Calculated properties

DFT-PBEsol run on monoclinic Mg2Ni2Si3 (C2/m, #12), at a pressure of 4 GPa finished: mean atomic volume = 13.4 Å³/atom
DFT-r2SCAN run on trigonal Ce2STeH2 (P-3m1, #164) finished: mean atomic volume = 19.0 Å³/atom
DFT-HSE06 run on tetragonal AgCd2GaS4 (I-42m, #121) finished: mean atomic volume = 23.7 Å³/atom; vs experimental value: AgCd2GaS4 (Pmn21): volume 23.30 Å³/atom (293 K, diffraction)
TPSS run on rhombohedral MgBe4SSe4 (R3m, #160) finished: mean atomic volume = 18.5 Å³/atom
DFT-r2SCAN run on trigonal In2Si7 (P-31m, #162) finished: mean atomic volume = 18.0 Å³/atom
PET-OMat-S (machine-learned potential) run on rhombohedral CrHgO2 (R-3m, #166) finished: mean atomic volume = 13.7 Å³/atom
DFT-PBEsol run on CsOsF6 (R-3m), +1% uniaxial strain along [1-100] finished: mean atomic volume = 18.6 Å³/atom
rev-vdW-DF2 run on AlAsSe (P21/m) finished: mean atomic volume = 26.4 Å³/atom
DFT-PBEsol run on HfNi2Al5 (I4/mmm) finished: mean atomic volume = 14.2 Å³/atom
DFT-PBEsol run on Zr5VC6 (C2/m) finished: mean atomic volume = 12.1 Å³/atom
vdW-DF2 run on fluorite-type PbO2, at a pressure of 1.5 GPa finished: mean atomic volume = 14.0 Å³/atom; vs experimental value: PbO2 (P42/mnm) at ambient pressure: volume 13.88 Å³/atom (diffraction)
DFT-PBEsol run on monoclinic Cu2CdGeSe2Te2 (C2, #5) finished: mean atomic volume = 25.2 Å³/atom
DFT-PBEsol run on trigonal NbMn8Co3 (P3m1, #156) finished: mean atomic volume = 11.1 Å³/atom
MACE-MPA-0 (machine-learned potential) run on rhombohedral MgPb2ZnTe4 (R3m, #160) finished: mean atomic volume = 39.2 Å³/atom
CHGNet 0.3.0 (machine-learned potential) run on trigonal In4GaAlN6 (P3, #143) finished: mean atomic volume = 14.3 Å³/atom
DFT-PBEsol run on monoclinic Sn5SSe4 (C2/m, #12), at a pressure of 3 GPa finished: mean atomic volume = 24.6 Å³/atom